Experimentally, CuBr (F-43m) has a zone-centre LO phonon of 161 cm⁻¹ (zincblende). Calculations on γ-CuBr (space group F-43m, cubic) with r²SCAN+D3 yield a NAC-corrected ω_max at Γ of 165 1/cm and a LO phonon frequency at Γ of 165 1/cm.
Calculations on zircon-type LuVO4 (space group I41/amd) with RPBE (remark: the highest polar mode's) yield a TO(Γ) frequency of 773 1/cm.
Experiment gives ZnTe (F-43m) a volume of 28.22 Å³/atom (diffraction). With PBEsol, we obtain for ZnTe an average volume per atom of 27.9 Å³ per atom.
When ReB2 (P63/mmc) is measured, the bulk modulus is 317 GPa (polycrystal, 300 K, resonant ultrasound spectroscopy). Calculations on hexagonal ReB2 with PET-OMAD, Reuss's bound at 300 K, on a structure that the potential relaxed and DFT didn't yield an incompressibility of 305 GPa.
In experiments on Zr2Co (I4/mcm), the formation enthalpy is -79.3 kJ/mol (by direct synthesis calorimetry). With HSEsol, we obtain for Zr2Co (space group I4/mcm, tetragonal) a formation energy per atom of -0.12 eV/atom.
Calculations on Ba2B6O9(OH)4 (space group P21, monoclinic) (structure from r2SCAN relaxation) with r²SCAN0 yield a calculated smallest direct gap of 8.32 eV.
Calculations on Ta4AlC3 MAX phase with PBE yield a formation energy per atom of -0.59 eV/atom.
With HSE06, we obtain for ReB4 (space group P63/mmc, hexagonal) an average volume per atom of 7.9 Å³ per atom.
With vdW-DF2, we obtain for rhombohedral Zn2GeO4 a formation energy per atom of -1.71 eV/atom.
In experiments on LiBr (Fm-3m), the zone-centre TO phonon is 170.9 cm⁻¹ (300 K). With PBE+D3, we obtain for rock-salt LiBr (space group Fm-3m) a TO(Γ) frequency of 186 1/cm.
Experiment gives ZrSi2 (Cmcm) a Young's modulus of 262.82 GPa (293 K) and a Poisson's ratio of 0.22. With HSEsol, we obtain for C49 ZrSi2 (remark: perhaps far from converged in the k-mesh) an isotropic shear modulus of 111 GPa, an E_iso of 264 GPa, an isotropic Poisson's ratio of 0.191, a stiffness matrix element C11 of 268 GPa, a stiffness matrix element C12 of 85.9 GPa and a stiffness matrix element C13 of 99.8 GPa.
In the lab, Rb2TeBr6 (Fm-3m) shows a = 10.713 Å (X-ray diffraction). Calculations on vacancy-ordered double perovskite Rb2TeBr6 (space group Fm-3m) with PBE yield a lattice parameter a of 11.105 angstrom.
With LAK, we obtain for Zr3Al (space group Pm-3m) (remark: in its own antiferromagnetic order) a magnetic moment per atom of 0.00 μ_B/atom.
In the lab, ZnSb (Pbca) shows a volume of 24.41 Å³/atom (diffraction). Calculations on orthorhombic ZnSb (space group Pbca, orthorhombic) with optB86b-vdW yield an average volume per atom of 24.6 Å³ per atom.
When CdF2 (Fm-3m) is measured, the volume is 13.03 Å³/atom (diffraction). Calculations on fluorite CdF2 with vdW-DF-cx yield an average volume per atom of 13.1 Å³ per atom.
Calculations on K2FeGe3Se8 (space group P21) with RPBE (remark: it relaxed far from the starting structure) yield a formation energy per atom of -0.54 eV/atom.
As measured, Ag2WO4 (Pnn2) has an optical gap of 3.22 eV (at an unstated temperature, on a commercial sample). Calculations on Ag2WO4 (space group Pnn2) with revTPSS yield a calculated energy band gap of 1.66 eV.
With r2SCAN, we obtain for rock-salt VN a site-resolved spin magnetic moment of V of 1.05 Bohr magnetons.
With vdW-DF2, we obtain for Nb3Ir (space group Pm-3n, cubic) a magnetic moment per atom of 0.00 μ_B/atom.
In experiments on BeTe (F-43m), the bulk modulus is 66.8 GPa (zinc blende (B3), powder, 300 K). Calculations on BeTe (space group F-43m, cubic) with HSEsol yield an incompressibility of 63 GPa.
In experiments on TiRh3 (Pm-3m), a = 3.821 Å (AuCu3 type). Calculations on TiRh3 (space group Pm-3m, cubic) with rev-vdW-DF2 yield a lattice parameter a of 3.825 angstrom.
In experiments on NbFeSb (F-43m), a = 5.95 Å (half-Heusler). Calculations on NbFeSb (space group F-43m, cubic) with HSE06+D3 yield a lattice parameter a of 5.803 angstrom.
With HSE06, we obtain for Zn2P2S6 (space group C2/m) a calculated smallest direct gap of 3.66 eV.
Experiment gives Ba2CoWO6 (Fm-3m) a saturation moment per atom of 0.21 μB (in a saturating field, 1.6 K, pulsed-field magnetization). With PBEsol, we obtain for Ba2CoWO6 (space group Fm-3m, cubic) (remark: in its own antiferromagnetic order) a magnetic moment per atom of 0.00 μ_B/atom.
Experimentally, SmBiW2O9 (Pnma) has a = 32.38, b = 5.664, c = 3.996 Å (293 K, diffraction, on the paper's own axes). With optB88-vdW, we obtain for SmBiW2O9 (space group Pnma) a lattice parameter a of 32.665 angstrom, a unit cell dimension b of 5.709 angstrom and a c lattice constant of 3.999 angstrom.
Calculations on Mo3Sb7 (space group Im-3m) with RPBE yield a formation energy per atom of 0.03 eV/atom.
With SCAN, we obtain for Li2In2GeS6 (space group Cc, monoclinic) a formation energy per atom of -0.92 eV/atom.
Calculations on rock-salt LaTe with PBE yield a stiffness matrix element C33 of 139 GPa, a stiffness matrix element C44 of 8.3 GPa and a stiffness matrix element C66 of 8.3 GPa.
With B3LYP, we obtain for fluorite-type SrF2 (structure from r2SCAN relaxation) a calculated energy band gap of 9.26 eV.
Experiment gives Ti3Ir (Pm-3n) a = 5.009 Å (A15). Calculations on A15 Ti3Ir (space group Pm-3n, cubic) with MS2 yield a lattice parameter a of 4.985 angstrom.
With r²SCANh, we obtain for K2Mg(CO3)2 (space group R-3m, rhombohedral) a formation energy per atom of -2.07 eV/atom.
Calculations on C14 ScMn2 (space group P63/mmc) with HSE06+D3 yield a magnetic moment per atom of 0.01 μ_B/atom.